Computed values

## ordered In<sub>0.2</sub>Ga<sub>0.8</sub>P (#160), at 0.5 gigapascals
PBEsol results
cell length a: 3.897 Å
c: 47.92 Å
ρ<sub>calc</sub>: 4.336 g/cc
mean nearest-neighbour distance: 2.363 Å
min. P–1NN distance: 2.338 Å
largest P–ligand distance in the first coordination shell: 2.531 Å

## GaBAs<sub>2</sub> (#160), -1.5% biaxial strain parallel to (0001)
PBEsol results
cell length a: 3.635 Å
c: 18.59 Å
ρ<sub>calc</sub>: 5.396 g/cc
mean nearest-neighbour distance: 2.166 Å
min. Ga–1NN distance: 2.345 Å
largest Ga–ligand distance in the first coordination shell: 2.446 Å

## Hf3TiO8 (C222)
PBE results
cell length a: 5.587 Å
length of lattice vector b: 10.40 Å
c: 5.593 Å
ρ<sub>calc</sub>: 7.272 g/cc
mean nearest-neighbour distance: 2.017 Å
min. Ti–1NN distance: 1.973 Å

## HfW<sub>3</sub>S<sub>4</sub>O<sub>4</sub> (#65), +1.5% biaxial strain parallel to (001)
PBE results
cell length a: 7.091 Å
length of lattice vector b: 8.695 Å
c: 6.037 Å
ρ<sub>calc</sub>: 8.229 g/cc
mean nearest-neighbour distance: 2.185 Å
min. S–1NN distance: 2.412 Å

## GeSiN<sub>2</sub>O (#8), uniaxial strain ε = -2.4% along [001]
PBEsol results
cell length a: 5.649 Å
length of lattice vector b: 9.146 Å
c: 4.874 Å
ρ<sub>calc</sub>: 3.818 g/cc
mean nearest-neighbour distance: 1.709 Å
min. Si–1NN distance: 1.638 Å

## Ba<sub>3</sub>VF<sub>10</sub> (#63)
PBE+U results
cell length a: 11.00 Å
length of lattice vector b: 13.35 Å
c: 5.994 Å

## BaHfS<sub>3</sub> (#156)
PBEsol results
cell length a: 4.433 Å
c: 7.177 Å
ρ<sub>calc</sub>: 5.602 g/cc
mean nearest-neighbour distance: 2.642 Å

## chalcopyrite CuInTe<sub>2</sub>
PBEsol results
cell length a: 6.182 Å
c: 12.39 Å
ρ<sub>calc</sub>: 6.079 g/cc
mean nearest-neighbour distance: 2.620 Å
min. In–1NN distance: 2.817 Å
largest In–ligand distance in the first coordination shell: 2.817 Å
experiment: a = 6.16, c = 12.34 Å (experimental value quoted from Hahn et al.), density 6.1 g/cm³ (chalcopyrite)

## PdNiIn<sub>3</sub> (#156), uniaxial strain ε = +1.5% along [0001]
PBEsol results
cell length a: 4.422 Å
c: 5.507 Å
ρ<sub>calc</sub>: 9.075 g/cc
mean nearest-neighbour distance: 2.697 Å
min. In–1NN distance: 2.637 Å
largest In–ligand distance in the first coordination shell: 3.312 Å

## Fe<sub>2</sub>Si<sub>5</sub> (#123), +3% biaxial strain parallel to (001)
PBE results
cell length a: 2.764 Å
c: 25.40 Å
ρ<sub>calc</sub>: 4.316 g/cc
mean nearest-neighbour distance: 2.364 Å
min. Fe–1NN distance: 2.377 Å
largest Fe–ligand distance in the first coordination shell: 2.764 Å

## alpha-quartz SiO<sub>2</sub> (#154), uniaxial strain ε = +2.25% along [0001]
PBEsol results
cell length a: 4.955 Å
c: 5.576 Å
ρ<sub>calc</sub>: 2.525 g/cc
mean nearest-neighbour distance: 1.621 Å
min. Si–1NN distance: 1.621 Å
largest Si–ligand distance in the first coordination shell: 1.625 Å
experiment: unstrained SiO2 (alpha quartz, P3121): a = 4.913, c = 5.405 Å (298 K, X-ray powder diffraction); unstrained SiO2 (β-quartz (low-temperature form, trigonal), P3121): density 2.65 g/cm³ (293 K)

## CdZnSSe (Pmm2), at 1.5 GPa
PBEsol results
cell length a: 3.970 Å
length of lattice vector b: 4.024 Å
c: 5.750 Å
ρ<sub>calc</sub>: 5.222 g/cc
mean nearest-neighbour distance: 2.401 Å
min. Se–1NN distance: 2.425 Å

## Sr<sub>2</sub>TiCoO<sub>6</sub> (#123), uniaxial strain ε = +4.5% along [001]
PBEsol results
cell length a: 5.315 Å
c: 4.031 Å
ρ<sub>calc</sub>: 5.512 g/cc
mean nearest-neighbour distance: 2.047 Å
min. Sr–1NN distance: 2.658 Å
largest Sr–ligand distance in the first coordination shell: 2.756 Å

## ordered TiCl<sub>1.5</sub>I<sub>1.5</sub> (#38), uniaxial strain ε = +0.5% along [100]
PBE+D3(BJ) results
cell length a: 5.947 Å
length of lattice vector b: 11.59 Å
c: 6.877 Å
ρ<sub>calc</sub>: 4.083 g/cc
mean nearest-neighbour distance: 2.548 Å
min. Ti–1NN distance: 2.418 Å

## ordered In<sub>0.25</sub>Ga<sub>0.75</sub>Te (#156), uniaxial strain ε = +1% along [1-100]
PBE+D3(BJ) results
cell length a: 4.162 Å
c: 33.41 Å
ρ<sub>calc</sub>: 5.562 g/cc
mean nearest-neighbour distance: 2.629 Å
min. In–1NN distance: 2.609 Å
largest In–ligand distance in the first coordination shell: 2.819 Å

## NiPd (#166), at 3 gigapascals
PBEsol results
cell length a: 2.643 Å
c: 12.47 Å
ρ<sub>calc</sub>: 10.90 g/cc
mean nearest-neighbour distance: 2.578 Å
mean bond length between the Ni site and its 12 nearest neighbours: 2.611 Å

## NaAlH<sub>4</sub> (#88)
PBEsol results
cell length a: 4.917 Å
c: 10.75 Å
ρ<sub>calc</sub>: 1.380 g/cc
mean nearest-neighbour distance: 1.760 Å
experiment: a = 4.98, c = 11.15 Å (tetragonal, powder, 8 K, neutron diffraction), density 1.28 g/cm³ (tetragonal)

## Ga<sub>5</sub>Al<sub>3</sub>As<sub>4</sub>Sb<sub>4</sub> (#8), uniaxial strain ε = -1% along [100]
LDA results
cell length a: 27.82 Å
length of lattice vector b: 4.134 Å
c: 7.154 Å
ρ<sub>calc</sub>: 5.067 g/cc
mean nearest-neighbour distance: 2.490 Å
min. Sb–1NN distance: 2.552 Å

## AgFe6VO12 (P-1)
PBE+U results
cell length a: 6.460 Å
length of lattice vector b: 6.462 Å
c: 6.498 Å

## NbTi<sub>3</sub>O<sub>8</sub> (#10), -1% biaxial strain parallel to (010)
r2SCAN results
cell length a: 4.619 Å
length of lattice vector b: 2.998 Å
c: 9.243 Å
ρ<sub>calc</sub>: 4.730 g/cc
mean nearest-neighbour distance: 1.962 Å
min. O–1NN distance: 1.938 Å

## fluorite-type Al<sub>2</sub>Cu
r2SCAN results
cell length a: 5.732 Å
ρ<sub>calc</sub>: 4.145 g/cc
mean nearest-neighbour distance: 2.482 Å
min. Al–1NN distance: 2.482 Å
largest Al–ligand distance in the first coordination shell: 2.482 Å
experiment: Al2Cu (θ, I4/mcm): density 4.36 g/cm³

## NbAsI (#8)
PBE results
cell length a: 19.54 Å
length of lattice vector b: 3.602 Å
c: 6.603 Å
ρ<sub>calc</sub>: 6.321 g/cc
mean nearest-neighbour distance: 2.626 Å
lattice parameter β (conventional cell): 90.17 °

## BiVO<sub>4</sub> (#65)
PBEsol results
cell length a: 6.980 Å
length of lattice vector b: 7.037 Å
c: 3.097 Å
ρ<sub>calc</sub>: 7.071 g/cc
mean nearest-neighbour distance: 1.942 Å
experiment: BiVO4 (pucherite, Pbcn): density 6.63 g/cm³ (calculated from unit cell, X-ray)

## Co2SiO4 (Fd-3m)
PBEsol results
cell length a: 8.082 Å
ρ<sub>calc</sub>: 5.284 g/cc
mean nearest-neighbour distance: 1.779 Å
experiment: a = 8.139 Å (γ (spinel), 296 K, X-ray diffraction), density 5.173 g/cm³ (γ (spinel), 296 K, X-ray diffraction)